compound  space group  system  method  remark  result  experimental value
LiNi3Cu3Ga  Amm2  -  MACE-MPA-0 (machine-learned potential)  without LO-TO splitting  ω_max(Γ) 416 cm^-1  -
Au2In3Sn  R-3m  ordering with R-3m symmetry, 50% of pairs unlike  revPBE  -  mean density of states in a window of roughly ±0.4 eV centred on E_F 0.336 states/eV per atom  -
hexagonal GaN  -  biaxial ε_∥ = +3.6%, (0001) plane  GFN1-xTB (tight binding)  -  strain energy E_s 20.81 meV atom⁻¹; direction-averaged in-plane stress σ_ip (positive for tension) 6.675 GPa  -
α-GaPO4  -  -  DFT (PBEsol)  doubtful: it includes the strain energy of another functional's geometry  formation energy per atom -2.04 eV/atom  formation enthalpy = -1413 kJ/mol, or -2.441 eV/atom (trigonal)
ScVCu2  P4/mmm  -  DFT (PBEsol)  -  cell volume per atom 14.6 Å^3/atom  -
HfNb3O8  Immm  in the unit cell of HfTi3O8  DFT (PBEsol)  -  mean density of states in a window of roughly ±0.4 eV centred on E_F 0.512 states/eV per atom  -
BiSb3Te6  -  sheet, +0.5% biaxial strain in its plane  PBE+D3(BJ)  -  strain energy E_s 0.395 meV atom⁻¹; avg. in-plane σ_2D (tension > 0) 0.389 N/m  -
MnRu2Co  P3m1  -  DFT (PBEsol)  -  mean density of states in a window of roughly ±0.2 eV centred on E_F 1.190 states/eV per atom; mean Fermi velocity ⟨v_F⟩ 3.271 10⁵ m/s; spin polarization near the Fermi level 7.32 %  -
ordered Ge0.25Si0.75  P3m1  biaxial ε_∥ = +3%, (0001) plane  CHGNet 0.3.0 (machine-learned potential)  without LO-TO splitting  ω_max(Γ) 366 cm^-1  Ge0.25Si0.75 (diamond-type random alloy, Fd-3m): highest zone-centre phonon = 502 cm⁻¹ (film, 300 K, Raman scattering)
AuO2  Cmcm  -  DFT (PBEsol)  doubtful: it includes the strain energy of another functional's geometry  formation energy per atom 0.21 eV/atom  -
ordered W0.5Mo0.5N  P3m1  biaxial ε_∥ = +0.5%, (0001) plane  DFT (LDA)  -  relative change in the (0001) interplanar spacing -0.282 %  -
AlTaO4  I-4m2  -  DFT (PBE)  without LO-TO splitting  ω_max(Γ) 710 cm^-1  -
delafossite CuAlO2  R-3m  -  DFT (r2SCAN)  doubtful  reciprocal of the direction-averaged inverse hole effective mass 2.095 m₀  hole mass = 0.6 m_e (delafossite 3R, single crystal, in the basal plane, 300 K, ARPES)
CaB2PtO6  R-3  biaxial ε_∥ = +0.5%, (10-10) plane  DFT (PBE)  -  lattice parameter c 16.30 Å; mass density 5.304 g/cc; average nearest-neighbor distance ⟨d_NN⟩ 1.552 Å; shortest center-to-vertex distance in the Ca coordination polyhedron 2.387 Å; d_max from Ca to its first coordination shell 2.394 Å; relative change in the (10-10) interplanar spacing -0.385 %  -
ordered Mg2Sn0.5Si0.5O4  P3m1  uniaxial [0001] strain of +1.5%, laterally clamped  DFT (PBEsol)  -  reciprocal of the direction-averaged inverse hole effective mass 3.491 m₀; strain energy E_s 2.151 meV atom⁻¹; uniaxial stress (+ tensile, − compressive) 4.457 GPa  -
TiO2  Fd-3m  -  DFT (LDA)  -  static relative permittivity 6.8  TiO2 (phase not stated): static permittivity = 100 (same at 1 MHz)